Simulation summary

rhombohedral InAl₅N₄As₂ [#146] (biaxially strained by +0.8% in the (0001) plane) was studied in DFT-PBEsol, where its strain energy per atom equals 1.540 meV per atom and its avg. in-plane stress (+ = tension) equals 1.933 GPa.
Li2SnN2 [P-3m1] was studied in DFT-r2SCAN, where its max. Γ phonon freq. (computed cell) equals 612.7 1/cm.
Al5P4Sb [I-4] was studied in r2SCAN+D4, where its formation energy from the elements equals -0.61 eV atom⁻¹.
Within DFT-r2SCAN, cubic CsInH₄ [#216] (remark: without LO-TO splitting) is found to have an ω_max(Γ) of 1687 1/cm.
Within MACE-MPA-0 (machine-learned potential), MgLaSn [P4/nmm] is found to have an average volume per atom of 28.4 Å^3/atom.
In the lab, unstrained GeO2 (rutile, P42/mnm) shows a band gap of 4.68 eV (10 K, optical absorption). alpha-cristobalite GeO₂ [#92] (+3% biaxial strain parallel to (110), zero out-of-plane strain) was studied in DFT-HSE06, where its calculated bandgap equals 5.45 eV.
tetragonal Ga₄PAs₂Sb [#82] was studied in GFN1-xTB (tight binding), where its C44 equals 36.20 GPa, its Hill-averaged Poisson ratio equals 0.294, its Vickers hardness H_V from an empirical formula equals 4.296 GPa, its aggregate compressional wave velocity V_P equals 4.471 km/s, its isotropic aggregate V_S equals 2.415 km/s and its θ_D from elastic constants equals 275.4 K.
Within r2SCAN+rVV10, tetragonal Ta₂W₂Nb [#107] is found to have a formation energy from the elements of -0.06 eV atom⁻¹.